Simulation summary

- barium tetrafluoroborate (Ba(BF₄)₂) (space group C2/m): r²SCAN mean linear thermal expansion at 300 K 25.0 ppm/K, mean Gruneisen parameter at 300 K 1.24, thermal pressure at 300 K 2.8 MPa/K, zero point swelling 1.01 % of volume, volume at 300 K 12.95 Å³/atom, density at 300 K 3.63 g/cm³; vs expt.: volume = 12.61 Å³/atom (200 K, diffraction)
- BaLa₂Se₄ (space group I-42d), absolute temperature 300 K: r²SCAN+rVV10 cubic forces at classical thermal displacements percent of harmonic 16, four phonon percent of heat carrying phonons scattering 6, tunnelling percent of conductivity 14
- tin monoxide (SnO) (space group Cmce), positive charge carriers (holes): r²SCAN+SOC Seebeck coefficient at 600 K (doping 1e+18 per cm³) 664 μV/K, Seebeck coefficient at 600 K (doping 1e+19 per cm³) 467 μV/K, Seebeck coefficient at 600 K (doping 1e+20 per cm³) 276 μV/K, Seebeck coefficient at 600 K (doping 1e+21 per cm³) 123 μV/K
- PdSe₂O₅ (space group C2/c), absolute temperature 600 K: r²SCAN+rVV10 frequency below which heat is carried in 100 nm grains (50%) 48 cm-1, frequency below which heat is carried in 100 nm grains (90%) 264 cm-1